{"compound": "RbBi₂BrF₆", "space_group": "P3̄m1, #164", "method": "r2SCAN+rVV10", "average volume per atom [Å^3/atom]": 17.5}
{"compound": "Li₂CuAs", "space_group": "P6₃/mmc, #194", "method": "PBE", "average volume per atom [Å^3/atom]": 15.1}
{"compound": "Rb₂OsNbO₆", "space_group": "R3̄m, #166", "method": "r2SCAN", "average volume per atom [Å^3/atom]": 14.2}
{"compound": "lithium thioantimonate (Li₃SbS₄)", "space_group": "P4̄2₁c, #114", "method": "r2SCAN", "average volume per atom [Å^3/atom]": 20.5}
{"compound": "Y₄MgNi₂BiF", "space_group": "I4/mcm, #140", "method": "r2SCAN", "average volume per atom [Å^3/atom]": 21.9}
{"compound": "C2N4S2", "space_group": "C2/m", "method": "r2SCAN+D4", "average volume per atom [Å^3/atom]": 15.9}
{"compound": "TmNi₃IrB₄", "space_group": "Pmn2₁, #31", "method": "PBE", "average volume per atom [Å^3/atom]": 10.4}
{"compound": "Cs₃AuF₆", "space_group": "C2/m, #12", "method": "PBEsol", "average volume per atom [Å^3/atom]": 22.9}
{"compound": "MgPd₂Sb", "space_group": "Fm3̄m, #225", "method": "PBE", "average volume per atom [Å^3/atom]": 17.6}
{"compound": "Ti₂Ta₃C₃N₂", "space_group": "Immm, #71", "method": "r2SCAN", "average volume per atom [Å^3/atom]": 10.5}
{"compound": "Cu₃AsSe₃", "space_group": "R3̄, #148", "method": "r2SCANh", "average volume per atom [Å^3/atom]": 20.4}
{"compound": "perovskite yttrium orthoferrite", "method": "r2SCAN", "average volume per atom [Å^3/atom]": 11.2, "observed": "volume = 11.19 Å³/atom (diffraction)"}
{"compound": "K₂PdI₂Br₄", "space_group": "Imm2, #44", "method": "r2SCAN+rVV10", "average volume per atom [Å^3/atom]": 32.2}
{"compound": "potassium metaphosphate (KPO₃)", "space_group": "Cmc2₁, #36", "method": "PBE", "average volume per atom [Å^3/atom]": 17.2, "observed": "KPO3 (Pnma): volume = 17.11 Å³/atom (diffraction)"}
{"compound": "La6MgInC2", "space_group": "Fm-3m", "method": "r2SCAN+rVV10", "average volume per atom [Å^3/atom]": 29.0}
{"compound": "Bi₂ZnO₆", "space_group": "P3̄1m, #162", "method": "r2SCAN+rVV10", "average volume per atom [Å^3/atom]": 12.6}